AgLiMg2 [#225]
functional: HSE
calculated band gap: 0.00 eV

L12 FeNi3, +1.2% biaxial strain in the (001) plane
functional: r²SCAN
density of states within about 0.2 eV of the Fermi level: 0.593 states/eV per atom
mean Fermi velocity: 3.849 10⁵ m/s
spin polarisation near the Fermi level: -54.73 %
largest spin moment on one atom: 3.225 μB
energy relative to the unstrained cell: 2.724 meV/atom
mean in-plane stress, positive in tension: 3.221 GPa
expt.: unstrained Fe0.25Ni0.75 (Pm-3m): ordered moment 3.1 μB (single crystal, for Fe, 300 K, atomically ordered, neutron scattering)

Fe3Ge [#223]
functional: r²SCAN
lowest optical phonon at the zone centre (negative if imaginary): 106.3 cm⁻¹

AlInSe2Te [#8], +1.6% biaxial strain in the (001) plane, other dimensions held
functional: HSE06+D3(BJ)
remark: doubtful: the gap is so narrow that the bands may be crossed or inverted
calculated smallest direct gap: 1.033 eV

CGe3 [#160], -0.75% uniaxial strain along [11-20]
functional: GGA-PBEsol
volume: 17.0 Å³/atom

AlN [#136]
functional: r²SCAN
calculated smallest direct gap: 4.537 eV
expt.: AlN (F-43m): smallest direct gap 5.93 eV (film, spectroscopic ellipsometry)

ordered CsK0.5Rb0.5AgSb [#6]
functional: r2SCANh
volume: 39.6 Å³/atom

TaIr7 [Fm-3m]
functional: r²SCAN
energy of formation: -0.32 eV/atom